Calculated properties

formula  space group  case  functional  remark  maximum site-projected spin moment [μB]  measured
H₂MnO₂  C2/m, No. 12  -  rev-vdW-DF2  -  4.467  H2MnO2 (P-3m1): ordered moment = 4.95 μB (powder, for Mn, low-temperature magnetic structure determination)
MnBi₂Se₂Te₂  R-3m, No. 166  -  LDA  -  4.655  -
Rb2KCrF6  Fm-3m  (110) surface, 12.7 Å film  PBE  -  2.355  -
In5AlN6  P3m1  neutral In vacancy (site 2 of 5), 36-atom cell  r2SCAN  doubtful  0.596  -
VBrCl  Cm, No. 8  -  PBE+D3(BJ)  -  2.324  -
ScBi₂FeO₆  R3, No. 146  -  LDA  not the ground state  4.086  -
CuCrSe₂  R3m, No. 160  -  r2SCAN  -  3.130  -
Li₂VO₃  Cc, No. 9  (010) slab, film 12.7 angstroms in thickness  PBE  -  1.103  -
ordered Si₂.₅Ge₀.₅N₄  Pm, No. 6  neutral V_Si (site 3 of 5), 28 atoms per supercell  r2SCAN  doubtful  0.758  -
HfSnMoS6  -  Sb substituting for Sn in a sheet, 1 in 4  PBEsol  doubtful  0.400  -
Gd₂O₃  R-3c, No. 167  (0001) slab, film 10.1 angstroms in thickness  PBEsol  -  6.781  -
rutile TiO₂  -  neutral V_Ti, 24 atoms per supercell  r2SCAN  -  0.706  -
ScBiFe₂O₆  R3, No. 146  -  PBE  -  3.720  -
GeSi2N4  Cc  Sb substituting for Si (site 2 of 2), 1 in 8  PBE  -  0.300  -
GdPtBi  F-43m, No. 216  -  r2SCAN  -  7.040  ordered moment = 7.6 μB (half-Heusler (MgAgAs type), for Gd, 0 K, neutron powder diffraction)
hexagonal perovskite RbNiCl₃  -  -  PBEsol  -  1.411  ordered moment = 1.2 μB (for Ni, neutron diffraction)
ordered PbS₀.₇₅Se₀.₂₅  R-3m, No. 166  neutral V_Se, 32 atoms per supercell  LDA  -  0.001  -
Mg₇Ge₇CN₁₃  R3, No. 146  -  PBE  -  0.456  -
SrFe₂O₃  Cmmm, No. 65  (100) slab, film 3.8 angstroms in thickness  PBEsol  -  3.071  -
beta-Mn2V2O7  C2/m  (010) surface, 12.8 Å film  LDA  -  3.530  -
A15 V₃Ga  -  -  PBE  -  0.175  -
MnFeNi2  I-4m2  (100) surface, 7.0 Å film  PBEsol  not the ground state  3.555  -
ordered Hf₀.₅Zr₀.₅O₂  P2₁/m, No. 11  neutral V_Hf, 24 atoms per supercell  PBE  -  0.588  -
CsCrS₂  R-3m, No. 166  (11-20) slab, film 5.5 angstroms in thickness  PBEsol  -  2.771  -